Stillinger-Weber (force field) run on CdHgZn2Se4 (Cm), -1% uniaxial strain along [100] finished: energy relative to the unstrained structure = 0.597 meV per atom, stress along the uniaxial loading direction (positive for tension) = -0.773 GPa
PET-OMAD-S (machine-learned potential) run on BaFI (P6̄m2, No. 187) finished: mean atomic volume = 29.1 Å³/atom [measured: BaFI (P4/nmm): volume = 28.74 Å³/atom (diffraction)]
PET-MAD-S 1.6 (machine-learned potential) run on Ga3Al2P2N3 (R3m) finished: G_H = 70.44 GPa, E_VRH = 178.2 GPa, C11 = 214.7 GPa, C12 = 63.28 GPa, C13 = 75.36 GPa, C33 = 295.5 GPa
PBEsol run on CaPd5 (P6/mmm) finished: mean atomic volume = 17.5 Å³/atom [measured: volume = 16.15 Å³/atom (diffraction)]
HSE06 run on Ag2Pt3Zn (P4/mmm) finished: near-Fermi-level density of states (DOS, window half-width ≈ 0.2 eV) = 0.275 states/eV per atom, G_H = 46.88 GPa, E_VRH = 128.5 GPa, C11 = 275.4 GPa, C12 = 94.40 GPa, C13 = 141.8 GPa
r²SCAN run on Ge2SSe2Te (P3m1), on the lattice of Zr2SSe2Te finished: calculated VBM–CBM gap = 0.00 eV
GW (G₀W₀@r2SCAN) run on BaNb₂O₆ (C2/m, No. 12), under uniaxial strain of -2.4% in the [001] direction, other dimensions fixed finished: calculated VBM–CBM gap = 5.42 eV [measured: unstrained BaNb2O6 (C2221): band gap = 3.77 eV (powder, diffuse reflectance)]
r²SCAN run on Nb2VCu2 (Fmmm) finished: unit cell dimension a = 4.502 Å, b = 4.500 Å, lattice constant c = 14.40 Å, mass density = 8.287 g/cm3, mean NN distance = 2.637 Å, average distance d_avg from Cu to the 14 nearest atoms = 2.822 Å